Formula	Space group	System	Method	Remark	Result	observed
Mg3AuZn8	R3m	Ga substituting for Zn (site 2 of 4), 12.5% Ga	HSE06	-	average DOS within approximately ±0.4 eV of the Fermi level 0.211 states/eV per atom	-
trigonal CoCuSnBi	P3m1	-	r2SCAN+rVV10	-	V/N 18 A^3/atom	-
orthorhombic RbAgO2(100)	Cmcm	d_slab = 9.3 Å	HISS	doubtful: it includes the strain energy of another functional's geometry	specific surface energy 0.2 J/m2	-
RbSnBi	P63mc	neutral Sn vacancy, 24-atom cell, from the pure elements	r2SCAN+D3(BJ)	doubtful	formation energy E_f 1.5 eV	-
PtNiAl2	-	slab cut parallel to the (110) plane, approximately 8 Å thick, with Fe on the outermost Al sites	PBEsol	-	work function φ 4.8 eV	-
BaAuPb6	P4/mmm	-	r2SCAN	-	calculated band gap 0.0 eV	-
WRh3	P63/mmc	V substituting for W, 1 in 6	r2SCAN+rVV10	-	average DOS within approximately ±0.4 eV of the Fermi level 0.677 states/eV per atom	-
trigonal Mg2Zn4SSe5	P3m1	-	PBEsol	-	heat of formation -0.9 eV atom⁻¹	-
SrPb3Cu2O4F4	Amm2	-	PBEsol	-	calculated band gap 0.0 eV	-
simple cubic polonium	-	-	PBEsol	-	V/N 36 A^3/atom	volume 37.43 Å³/atom (283 K, diffraction)
rhombohedral Al4Zr2C5	R-3m	Ag on the Zr site, 1/6 substitution	PBEsol	-	average DOS within approximately ±0.4 eV of the Fermi level 0.264 states/eV per atom	-
tetragonal Ag2CuSnSe4	I-4	neutral Sn vacancy, 32-atom supercell, referenced to the pure elements	PET-OMat-S (machine-learned potential)	-	formation energy E_f 3.4 eV	-
rhombohedral Co2NiCu2(10-11)	R-3m	d_slab = 4.3 Å	vdW-DF2	-	work function φ 4.5 eV	-
orthorhombic La3Cu4P4	Immm	neutral P vacancy (5-fold site), 33-atom supercell, referenced to the pure elements	r2SCAN+SOC	doubtful: it includes the strain energy of another functional's geometry	formation energy E_f 3.2 eV	-
tetragonal Pd5SnSe	P4/mmm	neutral antisite Sn on the Pd sublattice (11-fold site), 28-atom supercell, referenced to the pure elements	HSE06	doubtful: it includes the strain energy of another functional's geometry	formation energy E_f 1.1 eV	-
InAl2AsSb2	Imm2	(010) surface, 12.9 Å film	r2SCAN+rVV10	-	electron affinity (EA) 4.2 eV	-
hexagonal LaCu2Ga3	P6/mmm	-	optPBE-vdW	-	average DOS within approximately ±0.4 eV of the Fermi level 0.344 states/eV per atom	-
orthorhombic Sr2Ga3(001)	Cmcm	d_slab = 4.3 Å	HSE06	doubtful: it includes the strain energy of another functional's geometry	specific surface energy 0.7 J/m2	-
tetragonal Zr2RuPt3Si4	P-4m2	Ta on the Zr site, 1/8 substitution	PBEsol	-	average DOS within approximately ±0.4 eV of the Fermi level 0.298 states/eV per atom	-
tetragonal Cs2PbCl2At2	I4/mmm	neutral Pb vacancy, cell size N_atoms = 35	HSE06	-	calculated maximum gap around the Fermi energy 3.386 eV; calculated HOMO-LUMO energy gap ΔE_HL 0.089 eV; max. atomic spin moment m_s 0.141 Bohr magnetons	-
Cu2ZnSnSeTe3	Cm	-	GAM	doubtful: it includes the strain energy of another functional's geometry	heat of formation -0.1 eV atom⁻¹	-
tetragonal MgAgCu2(100)	I-4m2	d_slab = 9.6 Å	MGGAC	-	average DOS within approximately ±0.2 eV of the Fermi level 0.382 states/eV per atom	-
trigonal SrAg2S2	P-3m1	Na on the Sr site, 1/9 substitution	WC	doubtful: it includes the strain energy of another functional's geometry	substitutional energy 2.9 eV	-
monoclinic HfPt7	C2/m	neutral N interstitial, cell size N_atoms = 32	r2SCAN-L	-	average DOS within approximately ±0.4 eV of the Fermi level 0.857 states/eV per atom	-